Simulation summary

When intermetallic Nb2Cu [No. 140] is calculated with HSE12, the computed bandgap is 0.00 eV.

When intermetallic Au2ZnGa2 [No. 164] is calculated with MS0, the E_form is -0.27 eV/atom.

We ran MS-PBEl on intermetallic ScZnIn [No. 216] and found that its E_form is -0.37 eV/atom.

We ran HSE06 on Li2MgThTe4 (lithium magnesium thorium telluride) [No. 10] and found that its lowest optical-branch frequency at the BZ center (negative for an imaginary mode) is 44.29 cm^-1.

When CdHg2Zn2Te5 (cadmium mercury zinc telluride) [No. 119] is calculated with DSH, the computed minimum direct energy gap is 1.191 eV.

When Mg3Cu2In [P4/mmm] is calculated with r2SCAN, the lowest optical-branch frequency at the BZ center (negative for an imaginary mode) is 63.29 cm^-1.

We ran r2SCAN on In2CuO4 (indium copper oxide) [No. 130] (remark: not the ground state) and found that its volumetric mass density is 7.042 g/cm³, its mean distance to the closest neighbouring atom is 1.995 Å, its unit-cell parameter a is 7.663 Å, its lattice parameter c is 5.738 Å and its average distance from the In site to its 4 nearest neighbors is 2.180 Å.

We ran PBEsol on KLi2AsS4 [I-42m] and found that its atomic volume is 21.8 Å³/atom.

We ran PET-MAD-S 1.6 (machine-learned potential) on Mg2LaZnP3 (magnesium lanthanum zinc phosphide) [No. 194] and found that its single-crystal elastic constant C44 is 30.17 GPa, its Voigt-Reuss-Hill Poisson ratio ν_VRH is 0.238, its polycrystalline longitudinal elastic wave velocity vl is 5.637 km/s, its transverse sound velocity vt of the polycrystalline aggregate is 3.305 km/s and its θD^el is 384.8 K.

We ran HSE06 on ZrGaAl2 [I4/mmm] and found that its lowest optical-branch frequency at the BZ center (negative for an imaginary mode) is 79.83 cm^-1.

We ran MS-PBEl on TaMo2Ga [P4/mmm] and found that its atomic volume is 15.9 Å³/atom.

We ran r2SCAN on InAlSi2 [P4/mmm] and found that its E_form is 0.42 eV/atom.

We ran r2SCAN+SOC on LaIn2Ge2 (lanthanum indium germanide) [No. 164] and found that its atomic volume is 26.1 Å³/atom.

We ran optB88-vdW on InSe [Pnnm] and found that its atomic volume is 27.6 Å³/atom.

When intermetallic Nb3Au2 [No. 139] is calculated with MACE-MPA-0 (machine-learned potential), the atomic volume is 17.9 Å³/atom. Experiment gives it a volume of 17.34 Å³/atom (diffraction).

When intermetallic MgAu6In [No. 187] is calculated with r2SCAN+rVV10 (remark: doubtful), the electronic density of states near the Fermi level (within about 0.2 eV) is 0.282 states/eV per atom.